Computed values

r²SCAN+D4 predicts that (SCl3)(AsF6) (P6_3) has a heat of formation of -1.57 eV atom⁻¹.
r2SCAN meta-GGA predicts that K2HgTe2 (Ibam) has an atomic volume of 38.8 Å³ per atom.
r2SCAN meta-GGA gives CsMgFeTe3 (Cmcm) a maximum local magnetic moment of 3.51 μB, a μ0M of 0.00 T and a ferromagnetic stabilization energy relative to the lowest competing magnetic order of -222 meV per magnetic atom.
r²SCAN+rVV10 predicts that CsAuS (Cmcm) has a ρ of 6.21 g/cm^3, an E_compound − E_competing phases of -37 meV atom⁻¹ and an E_coh of 3.45 eV atom⁻¹.
HSE06 hybrid DFT gives CaMg2N2 (P-3m1) an atomic volume of 13.0 Å³ per atom.
GGA-PBE predicts that LuCuS2 (P2_1/c) has a magnetic moment per atom of 0.00 Bohr magnetons per atom.
r2SCAN meta-GGA gives FeCo9Ge20 (R-3m) a computed E_gap of 0.00 eV.
r²SCAN+rVV10 predicts that Rb3OI (Pm-3m) has a computed E_gap of 0.98 eV.
r²SCAN+rVV10 gives Hg3Re2O8 (P-1) an atomic volume of 17.9 Å³ per atom.
GGA-PBE gives Mg3OI4 (Ima2) a magnetic moment per atom of 0.00 Bohr magnetons per atom.
G0W0@r²SCAN, before the exciton gives NaIn4Br5 (Immm) a one-shot GW bandgap before subtracting the exciton binding energy of 1.74 eV.
GGA-PBEsol gives RhIrO4 (P-42_1m) a magnetic moment per atom of 0.00 Bohr magnetons per atom.
r2SCAN meta-GGA gives Cs2SrBrCl3 (Pnma) a computed E_gap of 5.18 eV.
r2SCAN meta-GGA predicts that CuMnWO6 (P21) has a maximum local magnetic moment of 2.42 μB, a μ0M of 0.00 T and a ferromagnetic stabilization energy relative to the lowest competing magnetic order of -29.7 meV per magnetic atom.
HSE06+D3 predicts that NbSe2Br2 (P-1) has a computed E_gap of 1.76 eV.
GGA-PBE predicts that Th3Pt3As4 (I-43d) has an atomic volume of 22.1 Å³ per atom.
r2SCAN meta-GGA gives RhBe4Ge (F-43m) a magnetic moment per atom of 0.00 Bohr magnetons per atom.
As measured, WOCl4 (I4) has a volume of 23.94 Å³/atom (diffraction). r²SCAN+D4 gives WOCl4 (tungsten oxytetrachloride) (I4) an atomic volume of 23.8 Å³ per atom.
r2SCAN meta-GGA gives V2BC (Cmcm) an atomic volume of 9.1 Å³ per atom.
GGA-PBE predicts that Mn2NiCuSb2 (P-4m2) has a computed E_gap of 0.00 eV.
r²SCAN+U gives Cr2OCl2 (C2/c) a magnetic moment per atom of 0.00 Bohr magnetons per atom.
r²SCAN+U gives Mn2VF6 (P312) an atomic volume of 12.7 Å³ per atom.
r2SCAN meta-GGA predicts that Li2BeB2O5 (C2221) has a ρ of 2.94 g/cm^3, an E_compound − E_competing phases of 42 meV atom⁻¹ and an E_coh of 5.96 eV atom⁻¹.
r²SCAN+rVV10 predicts that Rb2U2O7 (P21/m) has a magnetic moment per atom of 0.00 Bohr magnetons per atom.
GGA-PBE predicts that U2Ga2Te (R-3m) has a maximum local magnetic moment of 2.38 μB, a μ0M of 0.53 T, an unsigned degree of spin polarisation at EF of 79 % and a ferromagnetic stabilization energy relative to the lowest competing magnetic order of 14 meV per magnetic atom.
HSE06 hybrid DFT gives CsTl2F3 (P-3m1) an atomic volume of 24.3 Å³ per atom.
r²SCAN+rVV10 gives La3Pd3Bi4 (I-43d) a magnetic moment per atom of 0.00 Bohr magnetons per atom.
In experiments on Fe2CoGe (F-43m), the saturation moment per atom is 1.35 μB (polycrystal, 5 K, SQUID magnetometry at 5 T). r2SCAN meta-GGA gives inverse Heusler Fe2CoGe a magnetic moment per atom of 1.47 Bohr magnetons per atom.
r2SCAN meta-GGA gives YScSi3 (Pmmn) a ρ of 3.72 g/cm^3, an E_compound − E_competing phases of 83 meV atom⁻¹, an E_coh of 5.08 eV atom⁻¹ and a density of states at the Fermi level of 0.50 per eV per atom.
r2SCAN meta-GGA gives CsAuF4 (Pm-3m) an atomic volume of 31.4 Å³ per atom.
HSE06 hybrid DFT gives K5As2O4(N3)3 (P1) a computed E_gap of 5.09 eV.
GGA-PBE predicts that NaCrP2S6 (P2/c) has a heat of formation of -0.57 eV atom⁻¹.